We ran r²SCAN on monoclinic ordered CGe0.5Si0.5 (#12) and found that its mass density is 4.308 g/cm³, its mean distance to the closest neighbouring atom is 1.773 Å, its lattice parameter a is 5.060 Å, its b is 6.282 Å, its lattice parameter c is 6.178 Å and its lattice parameter β (conventional cell) is 101.6 deg.

When SiC (P3m1) (+3% uniaxial strain along [0001], other dimensions held) is calculated with PET-OMat-S (machine-learned potential), the energy difference ΔE with respect to the unstrained lattice is 14.63 meV atom⁻¹ and the uniaxial tensile stress (negative in compression) is 14.52 GPa.

We ran GGA-PBEsol on monoclinic ordered Hf0.5Ti0.5O2 (#7) (under uniaxial strain of +1.5% in the [001] direction) and found that its volume per atom is 10.6 Å³/atom.

We ran GGA-PBE on rhombohedral Tb2Cr6Fe6Ni5 (#166) and found that its ΔH_f is 0.07 eV/atom.

We ran r²SCAN on orthorhombic ordered AlP0.5As0.25Sb0.25 (#25) (-2% biaxial strain parallel to (010)) (remark: without LO-TO splitting) and found that its highest phonon wavenumber at q = 0 (without LO–TO splitting) is 425 cm-1.

When monoclinic ordered Sn0.5Ge0.4Si0.1 (#8) (under uniaxial strain of +2% in the [010] direction) is calculated with GGA-PBEsol, the DOS within ~0.2 eV of E_F is 0.082 states/eV per atom, the energy difference ΔE with respect to the unstrained lattice is 2.408 meV atom⁻¹ and the uniaxial tensile stress (negative in compression) is 1.441 GPa.

When cubic TiGa3 (#221) is calculated with r²SCAN, the volume per atom is 15.4 Å³/atom. Experiment gives TiGa3 (I4/mmm) a volume of 15.67 Å³/atom (diffraction).

When rock-salt NbN is calculated with GGA-PBEsol, the DOS within ~0.2 eV of E_F is 0.479 states/eV per atom and the average Fermi velocity is 8.445 10⁵ m/s.